DFT results

In the lab, unstrained GaAs (cubic, F-43m) shows a band gap of 1.4 eV (298 K). At the GW (G₀W₀@PBE) level, ZB GaAs (ε = -4.5% along [111], all other strain components zero) shows a computed band gap E_g of 0.59 eV. When TiO2 (P42/mnm) is measured, the highest zone-centre phonon is 826 cm⁻¹ (rutile, single crystal, B2g mode). At the LDA level, rutile TiO₂ (remark: without LO-TO splitting) shows a highest-frequency Γ mode without LO–TO splitting of 817 1/cm. According to PBE, the Ta-Cr compound Ta₆Cr₇ (space group R3̄m) (lattice parameters set to W₆Cr₇ values) has an average nearest-neighbor distance of 2.529 Å and an avg. 1NN shell distance (Ta site) of 2.865 Å. According to PBEsol, Si₂CGe (space group R3m) (+4.5% biaxial strain parallel to (0001)) has a near-Fermi-level density of states (DOS, window half-width ≈ 0.2 eV) of 0.068 states/eV per atom, an E_strained − E_unstrained of 39.49 meV/atom and an average in-plane stress (σ_xx + σ_yy)/2 (tensile > 0) of 8.381 GPa. At the GFN1-xTB (tight binding) level, Ge₅Si₃ (space group P3m1) shows a volume of 23.4 Å³/atom. According to PBE+U, BaMnOF₄ (space group Fdd2) has an E_f of -3.04 eV/atom. In the lab, ZrTiSe4 (P2/m) at ambient pressure shows a volume of 23.13 Å³/atom (diffraction). According to PBE, ZrTiSe4 (space group P-4m2) (at 2 GPa) has a volume of 22.8 Å³/atom. According to PBEsol, Mg₂PbSi (magnesium lead silicide) (space group P6₃/mmc) has a volume of 24.4 Å³/atom. At the PBEsol level, the Fe-Pt-Pd compound Fe₇PtPd₆ (space group P4/mmm) shows a volume of 13.2 Å³/atom. At the MACE-MPA-0 (machine-learned potential) level, Ge₄SSeTe₂ (space group Pm) (Pm configuration, 17% heteroatomic pairs) (remark: doubtful: it includes the strain energy of another functional's geometry) shows a ΔE relative to the Pm ordered structure (33% unlike pairs) of 1.455 meV/atom. At the PET-OMAD-S (machine-learned potential) level, the Ti-Ta compound TiTa (space group Cmmm) (ε = -2.4% along [100], all other strain components zero) shows an E_strained − E_unstrained of 4.686 meV/atom and a stress along the uniaxial loading direction (positive for tension) of -3.764 GPa. At the PBE+D3(BJ) level, GeF₂ (space group Pnma) (-1.5% biaxial strain parallel to (001)) shows a CBM effective mass of 1.00 m_e. According to LDA, Ge₂Sb₂S₅ (space group Cm) has a computed band gap E_g of 0.00 eV. At the PET-OMAD-S (machine-learned potential) level, Li3PS2Se2 (space group P-421m) (Cmm2 order with 29% unlike pairs) (remark: doubtful: the cells may differ in a second way, such as a distortion that only some of them made, so their differences needn't come from the stated change) shows an E_f of -0.85 eV/atom. At the AM05 level, Ti3N2O3 (space group Cmc21) (+2.4% biaxial strain in the (001) plane, other dimensions held) shows a directionally averaged hole effective mass (harmonic mean) of 1.881 m_e. At the r2SCAN level, Bi4O4TeSe (space group Cmmm) (+2% uniaxial strain along [010]) shows a volume of 19.8 Å³/atom.